First-principles data

compound  symmetry  system  observed  method  remark  highest Γ-point phonon frequency [cm-1]
ScHf3Ti2  P-62m, no. 189  -  -  DFT-PBEsol  without LO-TO splitting  234
HfSi4C5  Cm  on the lattice of GeSi4C5  -  PET-OMat-S (machine-learned potential)  doubtful: a control may not isolate what it is meant to, or may not be quite as described; without LO-TO splitting  934
BaRhAl6  P4/mmm, no. 123  -  -  DFT-PBEsol  without LO-TO splitting  375
K2ZrWO6  Fm-3m, no. 225  -  -  PET-MAD-S 1.6 (machine-learned potential)  without LO-TO splitting  863
CaZnBi  I4/mmm, no. 139  -  -  DFT-r2SCAN  without LO-TO splitting  195
Mg2CdZnTe4  P-4m2  at 6 GPa  -  DFT-PBEsol  without LO-TO splitting  327
VRhGe  F-43m, no. 216  -  -  DFT-r2SCAN  without LO-TO splitting  259
BaMg2P2O8  R-3  -  -  DFT-r2SCAN  without LO-TO splitting  1172
Y2Ni2Si  Immm  -  -  DFT-PBEsol  without LO-TO splitting  343
CaCdSe2  R-3m, no. 166  -  -  SevenNet-l3i5 (machine-learned potential)  without LO-TO splitting  191
In4BAs5  I-4, no. 82  -  -  DFT-PBEsol  without LO-TO splitting  542
V5Cu  Cmmm, no. 65  -  -  DFT-PBEsol  without LO-TO splitting  280
wurtzite BP  P63mc  +1.5% biaxial strain in the (11-20) plane  unstrained BP (zinc blende, F-43m): highest zone-centre phonon 794 cm⁻¹ (300 K, Raman scattering)  GFN1-xTB (tight binding)  without LO-TO splitting  776
Ti6HfNb2In3  Cmmm  -  -  DFT-r2SCAN  without LO-TO splitting  246
Pd2CuSn4  R-3m, no. 166  +1.6% biaxial strain in the (10-10) plane  -  DFT-r2SCAN  without LO-TO splitting  199
vanadium ditelluride  P-3m1, no. 164  -  -  BEEF-vdW  doubtful: it relaxed to a cell whose proportions differ from the given one's by over 8%; without LO-TO splitting  260
černýite (copper cadmium tin sulfide)  -  +2.4% uniaxial strain along [001]  -  DFT-PBEsol  without LO-TO splitting  335
Ca2VAsO7  Cm, no. 8  -0.5% uniaxial strain along [100]  -  DFT-r2SCAN  without LO-TO splitting  940
Sc2SiGeSe6  R3  -4.5% biaxial strain in the (0001) plane  -  r²SCAN+D3(BJ)  without LO-TO splitting  473
BaAs2  P21/m, no. 11  -  -  PET-OMat-S (machine-learned potential)  without LO-TO splitting  214
KFeF6  R-3m  -  -  DFT-PBEsol  without LO-TO splitting  665
SrPdGe3  I4mm  at 5 GPa  -  DFT-HSE06  without LO-TO splitting  233
In2GaAl3Sb6  P3m1, no. 156  -  -  DFT-PBEsol  without LO-TO splitting  317
Ga2S2Se  Cc, no. 9  -  -  PET-OMat-S (machine-learned potential)  without LO-TO splitting  379